At the DFT-r2SCAN level, SnPt11Al4 (P4/mmm) (middle pair) shows a cell length a of 7.909 Å, a length of lattice vector c of 7.716 Å and a d_min(Sn–Sn) of 3.858 Å.
According to DFT-r2SCAN, palladium-site silver (site 4 of 4) in Fe2Pd9Bi (P4/mmm) (1 in 18) has a cell length a of 3.954 Å, a length of lattice vector c of 11.89 Å, a mean distance between the dopant and its 12 nearest neighbours of 2.858 Å and a relative change in volume per atom of 0.889 %.
At the DFT-PBEsol level, a thin film exposing the (110) face of ordered GaP0.5As0.5 (about 10 Å thick) shows a cell length a of 6.775 Å, a lattice parameter b of 9.604 Å, a mean distance to the closest neighbouring atom of 2.367 Å and a vertical height h between the lowest and highest atoms of 9.656 Å.
According to DFT-r2SCAN, strontium-site barium in SrMg11Pt (C2/m) (1 in 4) has a cell length a of 5.723 Å, a lattice parameter b of 14.41 Å, a length of lattice vector c of 7.788 Å, a mean distance between the dopant and its 20 nearest neighbours of 3.761 Å and a relative change in volume per atom of 0.667 %.
At the DFT-r2SCAN level, cadmium-site manganese (site 1 of 5) in Cd5HgS3Se3 (P3m1) (1 in 15) shows a cell length a of 4.244 Å, a length of lattice vector c of 20.76 Å, a mean distance between the dopant and its 4 nearest neighbours of 2.485 Å and a relative change in volume per atom of -0.794 %.
According to DFT-PBEsol, uranium-site lanthanum in UCu2Si2 (I4/mmm) (1 in 5) has a cell length a of 3.953 Å, a length of lattice vector c of 9.864 Å, a mean distance between the dopant and its 16 nearest neighbours of 3.110 Å and a relative change in volume per atom of 2.024 %.
In experiments on Zr2N2Se (P63/mmc), a = 3.64, c = 13.164 Å. According to DFT-HSE06, Zr2N2Se (P63/mmc) has a cell length a of 3.638 Å, a length of lattice vector c of 13.20 Å, a theoretical density of 6.353 g/cc, a mean distance to the closest neighbouring atom of 2.295 Å and a shortest interatomic distance of 2.143 Å.
According to DFT-r2SCAN, silicon-site aluminum in YCo9Si2 (I41/amd) (1 in 4) has a cell length a of 9.584 Å, a length of lattice vector c of 6.430 Å, a mean distance between the dopant and its 10 nearest neighbours of 2.447 Å and a relative change in volume per atom of 0.784 %.
At the DFT-PBEsol level, Li substituting for Ni (next to 3 Fe, 6 Ni and 3 Pd) in Fe2CoPd3Ni2 (R3m) (25% Li) shows a cell length a of 2.621 Å, a length of lattice vector c of 50.77 Å, a mean distance between the dopant and its 12 nearest neighbours of 2.646 Å and a relative change in volume per atom of 1.268 %.
At the DFT-r2SCAN level, Zn substituting for Cu in infinite-layer SrCuO2 (P4/mmm) (1 in 8) shows a cell length a of 3.921 Å, a length of lattice vector c of 3.439 Å, a mean distance between the dopant and its 4 nearest neighbours of 1.993 Å and a relative change in volume per atom of 0.530 %.
According to DFT-r2SCAN, lanthanum-site barium in La2Ni2Au (Cmmm) (25% Ba) has a cell length a of 4.042 Å, a lattice parameter b of 13.94 Å, a length of lattice vector c of 3.958 Å, a mean distance between the dopant and its 10 nearest neighbours of 3.215 Å and a relative change in volume per atom of 3.998 %.
At the DFT-r2SCAN level, SnSi10C (Pm) shows a cell length a of 6.607 Å, a lattice parameter b of 3.763 Å and a length of lattice vector c of 9.283 Å.
According to DFT-r2SCAN, Fe2Al3 (I4/mmm) has a cell length a of 2.917 Å and a length of lattice vector c of 14.21 Å.
According to DFT-r2SCAN, Pd3AuBi2Sb6 (R-3) has a cell length a of 9.484 Å and a length of lattice vector c of 11.26 Å.
At the DFT-r2SCAN level, GeSi5 (C2) shows a cell length a of 12.25 Å, a lattice parameter b of 5.476 Å and a length of lattice vector c of 7.747 Å.
According to DFT-r2SCAN, MgNbPd6 (P4/mmm) has a cell length a of 3.944 Å and a length of lattice vector c of 7.828 Å.
Experimentally, ZrB2 (P6/mmm) has a = 3.159 Å (polycrystal, 87.2% dense, X-ray diffraction). According to DFT-r2SCAN, AlB2-type ZrB2 (P6/mmm) has a cell length a of 3.167 Å and a length of lattice vector c of 3.552 Å.
According to DFT-r2SCAN, Nb2CN (P-6m2) has a cell length a of 3.036 Å and a length of lattice vector c of 10.95 Å.
According to r2SCAN+rVV10, TaW3SSe7 (P3m1) has a cell length a of 3.321 Å and a length of lattice vector c of 25.98 Å.
According to DFT-r2SCAN, niobium-site tungsten in Hf4NbC5 (I4/m) (1 in 4) has a cell length a of 7.265 Å, a length of lattice vector c of 4.597 Å, a mean distance between the dopant and its 6 nearest neighbours of 2.248 Å and a relative change in volume per atom of -0.592 %.
At the DFT-r2SCAN level, Ba2Ti2O5 (P4/mmm) shows a cell length a of 3.971 Å and a length of lattice vector c of 8.177 Å.
According to DFT-r2SCAN, Na2Te3Mo3O16 (C2) has a cell length a of 10.38 Å, a lattice parameter b of 11.28 Å and a length of lattice vector c of 7.304 Å.
According to DFT-r2SCAN, HfZrTi2Nb4Ge4 (Amm2) (remark: doubtful: the k-mesh, or the interpolation on it, may be too coarse) has a cell length a of 5.389 Å and a lattice parameter b of 5.400 Å.
According to DFT-r2SCAN, Ga6AlAs4Sb3 (Cm) has a cell length a of 7.196 Å, a lattice parameter b of 4.155 Å and a length of lattice vector c of 23.86 Å.